DFT results

Q: What does MGGAC give for rhombohedral BaSeSO₆ (R3, No. 146) (biaxially strained by -0.8% in the (0001) plane)?
A: The calculated energy gap is 5.07 eV.

Task: estimate the GGA-PBEsol result for tetragonal In₂CuAgSe₄ (I-42m, No. 121).
Answer: calculated energy gap 0.00 eV
Experimentally, In2CuAgSe4 (alloy, I-42d) has a band gap of 1.09 eV (film, 300 K, optical transmission).

Q: What does MS2 give for trigonal IrRbTe₂ (P-3m1, No. 164)?
A: The calculated energy gap is 1.02 eV.

Task: estimate the r²SCAN result for CaNi3Zn2 (P6/mmm).
Answer: calculated energy gap 0.00 eV

Task: estimate the GGA-PBEsol result for yavapaiite-type BaGeP2O8 (C2/m).
Answer: calculated energy gap 4.44 eV

Q: What does DD-r2SCANH give for B1 strontium sulfide (+0.8% strain applied along the [111] axis)?
A: The calculated energy gap is 4.15 eV.
As measured, unstrained SrS (Fm-3m) has a band gap of 4.1 eV (298 K).

Q: What does HSE03 give for trigonal AlHgSI (P3m1, No. 156)?
A: The calculated energy gap is 1.38 eV.

Task: estimate the HSE result for tetragonal Ni₂Co₄ScLaC₂ (I4/mmm, No. 139).
Answer: calculated energy gap 0.00 eV

Task: estimate the HSE result for orthorhombic Si₆C₃Sn₂Ge (Fmm2, No. 42).
Answer: calculated energy gap 0.35 eV

Task: estimate the TPSS result for In2TeN (P4/mmm).
Answer: calculated energy gap 0.00 eV

Q: What does GGA-PBEsol give for Hf2In2N (R-3m) (at 8 GPa)?
A: The calculated energy gap is 0.00 eV.

Task: estimate the optB88-vdW result for trigonal Pt₄S₂Se₅Te (P3m1, No. 156) (biaxially strained by +0.5% in the (0001) plane).
Answer: calculated energy gap 0.00 eV

Q: What does PBEsol+D3(BJ) give for rhombohedral Cd₂Mg₂KAs₃ (R-3m, No. 166)?
A: The calculated energy gap is 0.22 eV.

Task: estimate the GGA-PBEsol result for ScMoN3 (Ama2) (+1.5% biaxial strain in the (100) plane).
Answer: calculated energy gap 0.68 eV

Task: estimate the HSE03 result for tetragonal AgPd₂Sc₃ (P4/mmm, No. 123).
Answer: calculated energy gap 0.00 eV

Task: estimate the HISS result for monoclinic In₂Li₂Se₃Te (C2, No. 5).
Answer: calculated energy gap 2.70 eV

Q: What does HISS give for chalcopyrite magnesium germanium arsenide?
A: The calculated energy gap is 2.00 eV.

Q: What does HSE give for tetragonal B₅N₂P₂As (I-4m2, No. 119) (under 2.5 GPa)?
A: The calculated energy gap is 1.08 eV.

Q: What does MS1 give for orthorhombic SnCdCu₂S₂Se₂ (Fmm2, No. 42) (lattice fixed to that of Cu₂CdGeS₂Se₂)?
A: The calculated energy gap is 0.26 eV.

Task: estimate the HSE result for B19 IrMo (Pmma, No. 51) (-2% strain applied along the [001] axis).
Answer: calculated energy gap 0.00 eV
When unstrained IrMo (Pmma) is measured, the band gap is 0 eV (a metal, no gap).

Task: estimate the vdW-DF3-opt2 result for PtPd2Cd (P4/mmm) (on the lattice of PtPd2In).
Answer: calculated energy gap 0.00 eV

Task: estimate the HSE result for lonsdaleite (carbon) (P6₃/mmc, No. 194).
Answer: calculated energy gap 4.39 eV
In the lab, C (diamond, Fd-3m) shows a band gap of 5.4 eV (300 K).

Task: estimate the GW (G₀W₀@HSE06) result for trigonal Zn₂STe (P3m1, No. 156) (+3% strain applied along the [11-20] axis).
Answer: calculated energy gap 1.67 eV
Measurements on unstrained ZnS0.5Te0.5 (alloy) find a band gap of 2.36 eV.

Task: estimate the r2SCAN+D3(BJ)-ATM result for monoclinic Ga₃Zn₃Sb₂AsS₃ (Cm, No. 8).
Answer: calculated energy gap 0.66 eV

Q: What does GGA-PBEsol give for triclinic W₂BiCuO₈ (P1, No. 1) (biaxially strained by +1% in the (001) plane)?
A: The calculated energy gap is 1.25 eV.
Experimentally, unstrained W2BiCuO8 (P1) has a band gap of 1.8 eV (powder, UV-visible absorption).

Task: estimate the HSE result for cubic Bi₄PtPd₃Y₄ (P-43m, No. 215).
Answer: calculated energy gap 0.00 eV

Q: What does HSE give for rhombohedral MoV₂N₃ (R32, No. 155)?
A: The calculated energy gap is 0.00 eV.

Q: What does DD-RSH-CAM+SOC give for rhombohedral Al₂Ga₃P₂As₃ (R3m, No. 160)?
A: The calculated energy gap is 1.80 eV.

Q: What does B1WC give for trigonal Al₂InP₂As (P3m1, No. 156) (biaxially strained by +1.5% in the (10-10) plane)?
A: The calculated energy gap is 1.38 eV.

Q: What does HSE give for orthorhombic GaNiMo (Imma, No. 74)?
A: The calculated energy gap is 0.00 eV.

Q: What does HSE12s give for tetragonal Fe₃Si (triiron silicide) (I4/mmm, No. 139) (remark: doubtful: it relaxed to a cell whose proportions differ from the given one's by over 8%)?
A: The calculated energy gap is 0.00 eV.
Experiment gives Fe3Si (Fm-3m) a band gap of 0 eV (metallic, no gap).

Task: estimate the RS-DDH result for rhombohedral CaSrNI (R3m, No. 160).
Answer: calculated energy gap 3.33 eV